DFT results

compound & symmetry & system & method & remark & result & measured \\
\hline
AlLaO$_{6}$Pt & P312 & - & RPA@r2SCAN & - & heat of formation -2.00 eV per atom & - \\
C16H48Ge4In2P2 & P-1 & - & rVV10 & - & CBM effective mass 0.49 m_e & - \\
Hf2SnGeO8 & I-4m2 & +2.25% shear strain between [110] and [001] & HSE06 hybrid DFT & - & calculated E$_{g}$ 4.98 eV & - \\
Ag7In & Fmmm & - & r2SCAN+SOC & - & calculated E$_{g}$ 0.00 eV & - \\
Ag$_{2}$Ca$_{2}$MnNi$_{7}$ & Pm & - & optB86b-vdW & - & net magnetization 0.30 μB/atom & - \\
Ir$_{2}$MnSn & Fm$\bar{3}$m & on the lattice of MnIr2Ga & AM05 & - & density of states N(E) averaged over approximately E$_{F}$ ± 0.2 eV 0.616 states/eV per atom; average band velocity magnitude at E$_{F}$ 3.169 10⁵ m/s; spin polarization near the Fermi level -16.27 %; largest atomic spin magnetic moment 3.526 Bohr magnetons & - \\
C8H12N4 & P-1 & - & r2SCAN+D3(BJ) & - & calculated lowest direct band-gap energy E$_{dir}$ 3.479 eV & - \\
BiCZr$_{6}$ & R$\bar{3}$ & - & HISS & - & elastic tensor component C$_{33}$ 210.1 GPa; elastic tensor component C$_{44}$ 66.14 GPa; VRH Poisson's ratio 0.264; polycrystalline P-wave velocity 5.261 km s⁻¹; aggregate shear-wave velocity V$_{S}$ 2.981 km s⁻¹; Debye temperature from elastic constants 356.3 K & - \\
Au$_{2}$BiLaS$_{4}$ & P2/m & - & vdW-DF-cx & - & density of states N(E) averaged over approximately E$_{F}$ ± 0.2 eV 0.072 states/eV per atom & - \\
Co$_{2}$FeRh & Pmm2 & - & RPA@PBEsol & not the ground state; doubtful: it includes the strain energy of another functional's geometry & energy difference ΔE with respect to the I$\bar{4}$m2 phase -17.32 meV/atom & - \\
Co$_{4}$Fe$_{2}$Pd$_{3}$ & C2/m & - & DFT (PBEsol) & - & cell volume per atom 12.2 Å³/atom & - \\
AgCu$_{2}$FrS$_{2}$ & C2/c & C2/c order & r2SCAN meta-GGA & - & energy relative to the C2/m ordering with 67% unlike pairs 1.473 meV/atom & - \\
GaIn$_{3}$Se$_{3}$Te & R3m & - & r2SCAN+D3(BJ) & - & heat of formation -0.57 eV per atom & - \\
SnCd5SeTe5 & Cm & - & DFT (PBEsol) & - & density of states N(E) averaged over approximately E$_{F}$ ± 0.4 eV 0.286 states/eV per atom & - \\
TaTcIrAl & P-43m & - & r2SCAN meta-GGA & - & density of states N(E) averaged over approximately E$_{F}$ ± 0.4 eV 0.210 states/eV per atom; relative energy E$_{rel}$ (reference: F$\bar{4}$3m ordering) 40.23 meV/atom & - \\
SrTiF6 & R-3m & - & r2SCAN meta-GGA & - & heat of formation -3.93 eV per atom & - \\
Hf$_{6}$PdSn & P3 & on the lattice of Ti6PdSn & HSE06 hybrid DFT & - & calculated E$_{g}$ 0.00 eV & - \\
high-pressure clinoenstatite (MgO$_{3}$Si) & C2/c & +5.4% shear strain between [001] and [010] & DFT (PBEsol) & doubtful & directionally averaged hole effective mass (harmonic mean) 2.582 m_e & - \\
Ag$_{2}$As$_{2}$Ba & I4/mmm & at 1 GPa & r2SCAN meta-GGA & - & lattice parameter a 4.547 angstrom; lattice constant c 11.21 angstrom; ρ$_{calc}$ 7.208 g/cm^3; mean distance to the closest neighbouring atom 2.821 angstrom; shortest bond length from Ag to its first coordination sphere 2.727 angstrom; largest Ag–ligand distance in the first coordination shell 2.727 angstrom & Ag2As2Ba (I4/mmm) at ambient pressure: a = 4.603, c = 10.867 Å (single crystal, 295 K, single-crystal and powder X-ray diffraction) \\
Na2AuGaF6 & C2/m & - & DFT (PBEsol) & - & incompressibility 35 GPa & - \\
GeInPt$_{6}$ & Fmmm & - & WC & - & density of states N(E) averaged over approximately E$_{F}$ ± 0.2 eV 0.645 states/eV per atom & - \\
ordered Ta$_{2}$In$_{0.5}$Ga$_{0.5}$ & C2/m & +2% biaxial strain in the (001) plane & DFT (PBEsol) & - & density of states N(E) averaged over approximately E$_{F}$ ± 0.2 eV 0.800 states/eV per atom; energy relative to the unstrained structure 7.174 meV/atom; average in-plane stress (tensile positive) 3.347 GPa & - \\
TlPbCl3 & Pnma & - & r2SCAN0 & - & calculated lowest direct band-gap energy E$_{dir}$ 4.913 eV & - \\
O$_{11}$SrTa$_{4}$ & P6$_{3}$22 & +1% uniaxial strain along [1-100] & HSE06 hybrid DFT & - & calculated lowest direct band-gap energy E$_{dir}$ 5.248 eV & - \\